Compound & Space group & System & measured & Theory & Remark & net magnetic moment μ [μB/atom] \\
\hline
Fe₁₃Pt₃ & P4/mmm, No. 123 & using the Fe₁₃Co₃ cell parameters & - & DFT-PBEsol & - & 2.08 \\
HCrSe2 & Cmcm & - & - & DFT-PBEsol & - & 0.75 \\
Bi₄Mn₃FeO₁₂ & R3, No. 146 & - & - & DFT-r2SCAN & - & 0.35 \\
Cs₂AuMnCl₆ & P3̄m1, No. 164 & at 8 GPa & - & HSEsol & - & 0.40 \\
Fe₂Nb & P6₃/mmc, No. 194 & using the Fe₂Mo cell parameters & - & DFT-PBEsol & - & 0.13 \\
Mn2AuPd & Pmmm & - & - & DFT-PBEsol & - & 0.00 \\
LaCrGa & P21/c & - & - & DFT-PBE & - & 0.00 \\
ilmenite MnCoO₃ & - & - & saturation moment per atom = 0.144 μB (ilmenite, extrapolated to 0 K and infinite field) & DFT-PBEsol & - & 0.00 \\
Li₂SrCrO₄ & P3₁21, No. 152 & - & - & PBE+U & - & 0.25 \\
cubic SRO & Pm3̄m, No. 221 & - & SrRuO3 (Pnma): net moment = 0.324 μB/atom (roughly, extrapolated to 0 K, by SQUID magnetometry, on a single crystal) & WC & - & 0.28 \\
Li₃Fe₃MnO₈ & R3̄m, No. 166 & - & - & PBE+U & - & 0.80 \\
LiMg₆MnO₈ & P4/mmm, No. 123 & - & - & DFT-PBE & - & 0.25 \\
Cs₆NiCdO₂ & P6̄m2, No. 187 & - & - & DFT-r2SCAN & - & 0.00 \\
vanadium dioxide & I4/mmm, No. 139 & +1% (100) biaxial strain, out-of-plane dimension fixed & - & DFT-PBEsol & - & 0.33 \\
Li2FeTe2 & P-4m2 & -0.5% biaxial strain in the (001) plane & - & DFT-r2SCAN & not the ground state & 0.80 \\
alpha-quartz-type iron phosphate & P3₁21, No. 152 & - & - & DFT-PBEsol & not the ground state & 0.83 \\